First-principles data

titanium rhenium silicide TiRe4Si5 in Cmmm | r2SCAN | volume 13.3 Å³/atom
Ti3VIr2O in Fd-3m | PBEsol | volume 13.3 Å³/atom
intermetallic YPd2Cu6Au4 in Immm | r2SCAN | volume 15.1 Å³/atom
Cu3Al2W2O12 in Pn-3 | r2SCAN+U | volume 10.1 Å³/atom
Zr3Ir3SiP2 in P-62m | PBEsol | volume 15.3 Å³/atom
tantalum sulfide Ta14S29 in P1 | r2SCAN+rVV10 | volume 20.6 Å³/atom
potassium silver phosphide K2AgP in Cmcm | r2SCAN+rVV10 | volume 27.4 Å³/atom; vs experiment: volume 28.14 Å³/atom (diffraction)
potassium barium bismuth iodide KBa2BiI2 in P-3m1 | r2SCANh | volume 46.6 Å³/atom
Co2La4LiNaO12 in R-3 | r2SCAN | volume 11.6 Å³/atom
HfZn4Lu2O4S5 in C222 | r2SCAN | volume 17.5 Å³/atom
potassium tantalum tungsten antimonide KTa30W4Sb4 in P4/mmm | r2SCAN+rVV10 | volume 19.4 Å³/atom
intermetallic Ti3Ni2Zn in Fd-3m | r2SCAN | volume 14.1 Å³/atom
bismuth selenide Bi7Se11 in P3m1 | r2SCAN+rVV10 | volume 29.0 Å³/atom
CdTa3P2S2 in P-62m | r2SCAN | volume 18.2 Å³/atom
TbIrSi in Pnma | PBEsol | volume 17.6 Å³/atom; vs experiment: volume 17.88 Å³/atom (diffraction)
InSiSe3 in P-31m | HSE06+D3 | volume 23.6 Å³/atom